Simulation summary

With SevenNet-0 (machine-learned potential), we obtain for CaCuS<sub>2</sub> [P4/mmm] a ΔH<sub>f</sub> of -0.96 eV atom⁻¹.

With PBEsol, we obtain for CuNi2O3 [P-3m1] a magnetic moment per atom of 0.48 μB per atom.

With PET-OMat-S (machine-learned potential), we obtain for δ′-dititanium nitride (-1.5% biaxial strain in the (001) plane) a strain energy E<sub>s</sub> of 8.706 meV per atom and a mean in-plane stress σ<sub>∥</sub> (positive = tensile) of -7.482 GPa.

Calculations on B2 AuMg [Pm-3m] with SCAN yield a density of states within about 0.2 eV of the Fermi energy of 0.261 states/eV per atom and an average band velocity magnitude at E<sub>F</sub> of 14.23 10⁵ m/s.

Calculations on ordered Cd<sub>0.2</sub>Zn<sub>0.8</sub>O [R3m] (on the lattice of MgZn4O5) with PBE yield a calculated minimum direct energy gap of 0.261 eV.

Calculations on CaF<sub>2</sub> (calcium difluoride) [Fm-3m] with PBE+D4 yield a V/N of 14.0 Å³ per atom. Measurements on it find a volume of 13.50 Å³/atom (100 K, diffraction).

Calculations on Ti<sub>2</sub>Pt<sub>3</sub>Se<sub>10</sub> [P-3m1] (-1.5% biaxial strain in the (11-20) plane, other dimensions held) with PBE+D3(BJ) (remark: doubtful) yield a density of states within about 0.4 eV of the Fermi energy of 0.307 states/eV per atom.

With LDA, we obtain for BaTiV2O8 [I-4m2] a calculated electronic band gap of 1.44 eV.

Calculations on ordered In<sub>0.2</sub>Ga<sub>0.4</sub>Al<sub>0.4</sub>Sb [Imm2] (+2% biaxial strain in the (100) plane, other dimensions held) with MACE-MPA-0 (machine-learned potential) yield a strain energy E<sub>s</sub> of 8.558 meV per atom and a mean in-plane stress σ<sub>∥</sub> (positive = tensile) of 2.114 GPa.

With r²SCAN, we obtain for K4HI3 [P4/mmm] an orientationally averaged effective hole mass (harmonic average) of 8.995 mₑ.

Calculations on M-yttrium orthotantalate [C2/c] with LDA yield a calculated electronic band gap of 3.91 eV. Experiment gives it a band gap of 5.0 eV (transmittance).

With rigid-ion Morse (force field), we obtain for Sr2TiSnO6 [P4/mmm] a V/N of 12.8 Å³ per atom.